Calculated properties

When InGaSSe [Pm] (-0.75% axial strain in the [100] direction) is calculated with PBE0@PBE, the calculated smallest valence-to-conduction band gap at the same k-point is 2.152 eV.

We ran PBE on Hf2TiCN2 [Imm2] and found that its electronic density of states near the Fermi level (within about 0.2 eV) is 0.323 states/eV per atom, its unscreened plasma energy averaged over polarisation directions is 6.085 eV and its orientation-averaged ρλ product is 9.693 10⁻¹⁶ Ω m².

When 2H delafossite CuInO2 is calculated with r²SCAN+rVV10, the mean atomic volume is 13.5 Å3/atom. When CuInO2 (R-3m) is measured, the volume is 13.60 Å³/atom (diffraction).

We ran r2SCAN on SrPbTi2O6 [P4/mmm] ((001) in-plane biaxial strain of +2%) and found that its mean atomic volume is 12.4 Å3/atom.

We ran LDA on Pb3S2Se [P-3m1] and found that its formation energy per atom is -0.67 eV per atom.

We ran PBEsol on TiWNi2Si4 [P2/m] (P = 4 GPa) and found that its electronic density of states near the Fermi level (within about 0.2 eV) is 0.463 states/eV per atom.

We ran PBE on Zr2N2O [P2_1/m] ((001) in-plane biaxial strain of -3%) and found that its distance from zirconium to the furthest atom in its first coordination sphere is 2.302 angstrom and its out-of-plane strain normal to (001) is 3.101 %.

We ran GFN1-xTB (tight binding) on W2S3Se [P3m1] (remark: doubtful: it relaxed to a cell whose proportions differ from the given one's by over 8%) and found that its mean atomic volume is 17.4 Å3/atom.

When LaYGa2O6 [P4/mmm] (P = 4 GPa) is calculated with PBE, the calculated bandgap is 3.05 eV.

When ZrTiO4 [Pmma] ((001) in-plane biaxial strain of -1.5%) is calculated with PBEsol (remark: without LO-TO splitting), the highest Γ-point phonon frequency is 706 cm^-1. When unstrained ZrTiO4 (alloy, Pbcn) is measured, the highest zone-centre phonon is 799 cm⁻¹ (Raman spectroscopy).

We ran HSE06@PBE on perovskite BaZrS3 [Pnma] ((010) in-plane biaxial strain of -3%) and found that its calculated smallest valence-to-conduction band gap at the same k-point is 1.877 eV. In the lab, unstrained BaZrS3 (distorted perovskite, Pnma) shows a band gap of 1.85 eV (ceramic, optical measurement).

We ran LDA on SiBiI [P3m1] and found that its electronic density of states near the Fermi level (within about 0.2 eV) is 0.582 states/eV per atom and its Fermi velocity averaged over the Fermi surface is 5.512 10⁵ m/s.

When LiNiVF6 [P4_2nm] is calculated with PBE+U, the mean atomic volume is 11.4 Å3/atom.

We ran r2SCAN on SrCaHfTiO6 [F-43m] and found that its mean atomic volume is 12.7 Å3/atom.

We ran CHGNet 0.3.0 (machine-learned potential) on In3GaSe4 [I-42m] ((001) in-plane biaxial strain of +0.5%) and found that its wavenumber of the lowest-lying optical phonon at the Brillouin zone centre (negative if imaginary) is -65.52 cm^-1.

When B1 ZnSe is calculated with r2SCAN, the mean atomic volume is 18.8 Å3/atom. In the lab, ZnSe (F-43m) shows a volume of 22.76 Å³/atom (diffraction).

We ran PBEsol on Pd4GeGa [P-6m2] and found that its mean atomic volume is 14.5 Å3/atom.

We ran HSE06@PBE on LiCaBi [F-43m] and found that its calculated bandgap is 2.01 eV.

When CaCo2P2 [I4/mmm] is calculated with PBEsol, the electronic density of states near the Fermi level (within about 0.2 eV) is 0.570 states/eV per atom, the spin polarization near the Fermi level is 27.12 %, the highest spin magnetic moment among all atomic sites is 0.516 Bohr magnetons, the unscreened plasma energy averaged over polarisation directions is 3.945 eV, the free-carrier plasma energy in the ab plane is 3.665 eV and the Drude plasma frequency for light polarized along c is 4.452 eV. In experiments on CaCo2P2 (I4/mmm), the ordered moment is 0.35 μB (single crystal, for Co, 4.2 K, zero-field 59Co NMR).

We ran PBE on RuPdGe2 [P21] (remark: doubtful) and found that its electronic density of states near the Fermi level (within about 0.2 eV) is 0.194 states/eV per atom.

We ran HSE06 on CaZnO2 [P3m1] (-1.5% biaxial strain in the (11-20) plane) and found that its calculated bandgap is 3.28 eV.

When PtCu2 [C2/m] (+2% biaxial strain in the (001) plane) is calculated with LDA, the calculated bandgap is 0.00 eV.

We ran Stillinger-Weber (force field) on CdHgTe2 [Pmc21] (+3.6% uniaxial strain along [100], other dimensions held) and found that its strain energy Es is 8.728 meV atom⁻¹ and its uniaxial stress (tension positive) is 2.255 GPa.

We ran PW91 on SnGeSi14 [P-4m2] (remark: doubtful: it includes the strain energy of another functional's geometry) and found that its formation energy per atom is 0.05 eV per atom.

We ran PBE on CdHgSSe [P3m1] (+0.75% uniaxial strain along [11-20]) and found that its mean atomic volume is 28.5 Å3/atom.

We ran HSE06@PBE on tetragonal AgGaS2 and found that its calculated bandgap is 2.20 eV. Experimentally, it has a band gap of 2.68 eV (chalcopyrite).

When an ultrathin sheet of ScInTe3 is calculated with PBE, the wavenumber of the lowest-lying optical phonon at the Brillouin zone centre (negative if imaginary) is 19.31 cm^-1.

We ran PBEsol on kyanite (Al2SiO5) [P-1] and found that its Hill shear modulus is 123.2 GPa and its modulus of elasticity (Hill average) is 300.6 GPa. Measurements on Al2SiO5 (P-1) find a shear modulus of 96.6 GPa (kyanite, 298 K). Measurements on Al2SiO5 (sillimanite, Pnma) find a Young's modulus of 235.9 GPa.

When an ultrathin sheet of As2Te3 is calculated with HSE06@PBE, the E_vac − E_CBM is 4.04 eV.

When SnGeO3 [C2/m] ((001) in-plane biaxial strain of -0.75%) is calculated with r²SCAN+rVV10, the mh* (harmonic average over directions) is 0.378 m0, the strain energy Es is 0.876 meV atom⁻¹ and the mean in-plane normal stress in the tension-positive convention is -1.219 GPa.

When AgCuVO4 [Pnma] is calculated with PBE+U, the highest spin magnetic moment among all atomic sites is 0.480 Bohr magnetons. When it is measured, the ordered moment is 0.13 μB (for Cu, 0.13 K, neutron powder diffraction).

We ran PBE on D022 TaAl3 [I4/mmm] (remark: without LO-TO splitting) and found that its highest Γ-point phonon frequency is 345 cm^-1.